Computed values

At the DFT (PBEsol) level, ordered InAs0.6Sb0.4 (Cm) shows a lattice constant a of 7.677 Å, a lattice constant b of 4.432 Å and a cell parameter along the c axis of 18.27 Å. At the DFT-LDA level, ordered Sn0.2Ge0.8Se0.2Te0.8 (11-20) (R3m) (6.3 Å film) shows an electron affinity of 4.5 eV. At the PBE+D3(BJ) level, the (11-20) surface of Ga2CS (R3m) (8.8 Å film) (remark: doubtful: it includes the strain energy of another functional's geometry) shows a surface energy of 1.2 J/m². At the r2SCAN meta-GGA level, intermetallic NaAu3 (Fm-3m) shows a theoretical E_g of 0.0 eV. At the DFT-LDA level, fcc cobalt metal (110) (7.5 Å film) (remark: doubtful: it includes the strain energy of another functional's geometry) shows a surface energy of 3.0 J/m². As measured, Co (Fm-3m) has a mean surface energy of 2.282 J/m² (high temperature, near melting point). According to DFT (PBEsol), the (001) surface of Al2SiO5 (Cmcm) (4.5 Å film) has a surface energy of 1.9 J/m². According to DFT (PBE), the (11-20) surface of ilmenite-type ZnTiO3 (R-3) (5.1 Å film) has an electron affinity of 4.0 eV. At the r²SCAN+D3(BJ) level, B1 barium monoselenide (001) (16.7 Å film) shows an electron affinity of 2.2 eV. Experimentally, BaSe (cubic, Fm-3m) has an electron affinity of 0.95 eV (298 K). At the r2SCAN meta-GGA level, intermetallic Li5Al4 (11-20) (P-3m1) (8.9 Å film) shows a mean density of states in a window of roughly ±0.2 eV centred on E_F of 0.315 states/eV per atom. According to DFT (PBE), a neutral titanium-site vacancy (V(Ti)) (site 2 of 2) in ordered Ba0.5Sr0.5TiO3 (R3m) (30-atom cell, from the pure elements) has an energy of formation of 13.9 eV. At the PBEsol+D3 level, AlAs2Ga2Sb (010) (Cm) (4.2 Å film) shows an electron affinity of 3.6 eV. According to r²SCAN+rVV10, a substitutional sulfur impurity at the nitrogen site (S(N)) (next to 3 In and 3 Sc) in Sc2InN3 (scandium indium nitride) (P-3m1) (1 in 12) has a theoretical largest E_g near the Fermi energy of 1.246 eV and a theoretical highest occupied to lowest unoccupied eigenvalue gap of 0.000 eV. At the DFT (PBEsol) level, As2Ga3N (Cmc21) shows an average distance between As and its 4 nearest neighbours of 2.446 Å. At the r²SCAN+D3(BJ)-ATM level, ordered Hf0.5Zr0.5PI (Pm) shows a volume per atom of 28 Å³ per atom. According to DFT (PBE), CuAg4Al (Pm) has a calculated density of 8.788 g/cm³, an average nearest-neighbor distance of 2.755 Å, a lattice constant a of 4.833 Å, a lattice constant b of 2.952 Å, a cell parameter along the c axis of 6.927 Å and an average distance between Cu and its 12 nearest neighbours of 2.841 Å. At the DFT (PBEsol) level, the (100) surface of ZrNiSi2 (Pmn21) (5.8 Å film) shows an electron work function of 4.2 eV. At the DFT (PBEsol) level, a two-dimensional (2D) nanosheet of ordered GaTe0.25Se0.25S0.5 shows an enthalpy of mixing from the two-dimensional end members Ga2SeS and Ga2TeS of the same structure type of 2.238 meV atom⁻¹. According to DFT (PBEsol), a (010) slab of Hf2TaC3 (hafnium tantalum carbide) (Immm) (9.1 Å film) has a mean density of states in a window of roughly ±0.2 eV centred on E_F of 0.210 states/eV per atom. According to r2SCAN meta-GGA, HgMg3S4Se2Zn2 (Cm) has a calculated density of 4.118 g/cm³, an average nearest-neighbor distance of 2.428 Å, a lattice constant a of 21.13 Å, a lattice constant b of 4.015 Å, a cell parameter along the c axis of 6.563 Å and a β (conventional cell) of 90.07 °. According to r2SCAN meta-GGA, intermetallic InAuSn8 (C222) (remark: doubtful: it includes the strain energy of another functional's geometry) has an E_f of 0.1 eV atom⁻¹. According to DFT (PBE), AlBK2O6Zr (R3m) has a bulk modulus B_0 of 59 GPa. According to rVV10, a two-dimensional (2D) nanosheet of 2H-molybdenum(IV) telluride (P63/mmc) (3 layers) has an ionisation energy of 4.9 eV. In the lab, MoTe2 (P63/mmc) shows an ionisation energy of 4.9 eV ((0001) face, photoemission). At the MACE-MPA-0 (machine-learned potential) level, WPt3 (I4/mmm) shows a volume per atom of 16 Å³ per atom. At the PET-OMAD-S+D3(BJ) (machine-learned potential) level, a neutral selenium-site vacancy (V(Se)) in ordered CdTe0.5Se0.5 (P-4m2) (32-atom cell, from the pure elements) shows an energy of formation of 2.6 eV. According to DFT (PBE), the (100) surface of MgTaNbO6 (P42nm) (9.5 Å film) has an ionisation energy of 7.9 eV. According to DFT (PBE), Sr2SnBiP2 (strontium tin bismuth phosphide) (P4mm) has an E_f of -0.7 eV atom⁻¹. According to DFT (PBE), ordered Hf0.5Zr0.5Se2 (11-20) (R-3m) (5.0 Å film) (remark: doubtful) has a mean density of states in a window of roughly ±0.2 eV centred on E_F of 0.174 states/eV per atom. At the r2SCAN meta-GGA level, body-centered tetragonal zinc monoxide (100) (11.0 Å film) shows a surface energy of 0.8 J/m². According to MACE-MPA-0 (machine-learned potential), W substituting for Ta (site 1 of 2) in Ta2NbP3 (C2) (1 in 10) has a substitution energy of 0.9 eV. At the PET-MAD-S 1.6 (machine-learned potential) level, caesium hexafluorogermanate (110) (Fm-3m) (13.0 Å film) shows a surface energy of 0.2 J/m². At the HSE06 hybrid DFT level, alpha-cristobalite SiO2 (P43212) shows a theoretical direct band gap of 7.362 eV. When SiO2 (P42/mnm) is measured, the optical gap is 8.75 eV (single crystal, 290 K, optical absorption threshold). According to DFT (PBEsol), a (100) film of WMoSi4 (about 8 Å thick ({001} on the underlying tetragonal axes), with As for the outermost Si) has a mean density of states in a window of roughly ±0.2 eV centred on E_F of 0.704 states/eV per atom.